Formula	Space group	Case	Theory	Remark	Result	experiment
RuAl2	I4/mmm	-	MACE-MPA-0 (machine-learned potential)	-	average volume per atom 13.8 Å³ per atom	-
monoclinic Sn3GeS4	#8	-	PBEsol	-	theoretical smallest direct gap 0.910 eV	Ge0.25Sn0.75S (Pnma): smallest direct gap 1.31 eV (nanostructure, diffuse reflectance)
cubic InAlO3	#221	-	RPBE	-	average volume per atom 10.5 Å³ per atom	-
trigonal TaWS2Se2	#156	+1.5% biaxial strain in (0001), no Poisson relaxation	PBE+D3(BJ)	-	electronic DOS in a window of about ±0.4 eV centered on the Fermi energy 0.341 states/eV per atom; E_strain 6.376 meV atom⁻¹; mean in-plane stress σ_∥ (positive = tensile) 3.579 GPa	-
cubic NaBeAs	#216	-	PBE+D3	doubtful: it includes the strain energy of another functional's geometry	relative total energy (P63/mmc phase taken as zero) 186.1 meV atom⁻¹	-
tetragonal CaCoNiAs2	#119	+2% biaxial strain in (110), no Poisson relaxation	LDA	-	electronic DOS in a window of about ±0.2 eV centered on the Fermi energy 0.893 states/eV per atom; spin polarization around the Fermi energy -20.01 %; maximum spin magnetic moment on a single atom 0.369 Bohr magnetons	-
Ta2WSi6	C222	-	MACE-MPA-0 (machine-learned potential)	-	softest optical mode frequency at q = 0 (negative if unstable) 130.1 cm^-1	-
SnTiNb2S8	P3m1	-	PBE+D3(BJ)	-	density ρ 4.348 g/cm^3; ⟨d_NN⟩ 2.480 Å; lattice parameter a 3.429 Å; c 22.84 Å; ⟨d_NN⟩ (Ti site, 6-fold coordination) 2.425 Å	-
tetragonal GeSi2C3	#119	fixed PbSi2C3 cell	PBEsol	-	elastic stiffness coefficient c33 261.2 GPa; elastic stiffness coefficient c44 161.9 GPa	-
rutile-type nickel(II) fluoride	-	+1.6% equibiaxial strain in (001)	optB86b-vdW	-	magnetic moment 0.00 μ_B/atom	-
orthorhombic K2AgTaS4	#70	-	r2SCAN+rVV10	doubtful	electron effective mass m* 1.53 m_0	-
Zn2SSe	P-4m2	-	AM05	-	theoretical smallest direct gap 1.425 eV	-
rhombohedral Cs6OBr4	#167	+0.8% equibiaxial strain in (0001)	PET-OMAD-S (machine-learned potential)	-	E_strain 0.351 meV atom⁻¹; mean in-plane stress σ_∥ (positive = tensile) 0.166 GPa	-
wurtzite AlAs	P63mc	+3% biaxial strain in the (0001) plane	MACE-MPA-0+D3(BJ) (machine-learned potential)	-	E_strain 20.87 meV atom⁻¹; mean in-plane stress σ_∥ (positive = tensile) 4.696 GPa	-
trigonal InMgBiH6	#156	-	GW (G₀W₀@PBE)	-	theoretical bandgap 1.24 eV	-
LaYO3	P3m1	-0.75% uniaxial strain along [0001]	PBE	-	electron effective mass m* 1.02 m_0	-
B2 IrAl	#221	-	PBE	-	bulk modulus B 232 GPa	-
orthorhombic Fe2TiO5 (ferric titanate)	#36	-3% strain applied along the [100] axis	PET-OMat-S (machine-learned potential)	-	E_strain 6.116 meV atom⁻¹; uniaxial stress σ (positive in tension) -5.377 GPa	-
monoclinic PbCdS2O6	#6	+3% strain applied along the [001] axis	HSE06@PBE	-	theoretical smallest direct gap 4.663 eV	-
WMoTe4	P-6m2	-	LDA	-	electron effective mass m* 0.51 m_0	-
triclinic Si2GeN4	#1	-0.5% strain applied along the [010] axis	PBEsol	-	ε_s 8.7	-
trigonal TiTaWCo9	#156	+2.4% strain applied along the [0001] axis	r²SCAN	-	electronic DOS in a window of about ±0.4 eV centered on the Fermi energy 0.854 states/eV per atom; E_strain 8.965 meV atom⁻¹; uniaxial stress σ (positive in tension) 10.64 GPa	-
monoclinic Cs3Mn8O17	#12	-	r²SCAN	-	magnetic moment 0.89 μ_B/atom	-
Sc2LaAlO6	R3	at 12 GPa	LDA	-	m_h* (harmonic average over directions) 1.765 m_0	-
rhombohedral CsGa7	#166	-4.5% strain applied along the [1-100] axis	MS2	-	electronic DOS in a window of about ±0.4 eV centered on the Fermi energy 0.158 states/eV per atom; E_strain 11.06 meV atom⁻¹; uniaxial stress σ (positive in tension) -3.231 GPa	-
rhombohedral LaYAl2O6	#155	+2% strain along [0001], no Poisson relaxation	PBE	-	E_strain 4.516 meV atom⁻¹; uniaxial stress σ (positive in tension) 6.725 GPa	-
trigonal SnPt2S3Se3	#156	+1.5% strain along [11-20], no Poisson relaxation	rev-vdW-DF2	doubtful: the gap is so narrow that the bands may be crossed or inverted	theoretical smallest direct gap 0.749 eV	-
ZrTiNbN3	Imm2	-2.25% uniaxial strain along [100]	PET-OMAD-S (machine-learned potential)	-	E_strain 5.120 meV atom⁻¹; uniaxial stress σ (positive in tension) -7.000 GPa	-
beta-sodium disulfide	-	2 GPa	PBE	-	ε_s 7.4	-
tetragonal HfSi4C5	#82	-	GFN1-xTB (tight binding)	without LO-TO splitting	top zone-centre optical mode 723 cm^-1	-
monoclinic HfSi2O6	#5	-	PBE	-	density ρ 3.766 g/cm^3; ⟨d_NN⟩ 1.666 Å; lattice parameter a 9.901 Å; unit cell dimension b 5.011 Å; c 5.879 Å; ∠(a, c) of the conventional cell 91.82 °	-
ZrSnS3Se	P3m1	-	rVV10	-	elastic stiffness coefficient c33 38.33 GPa; elastic stiffness coefficient c44 7.68 GPa	-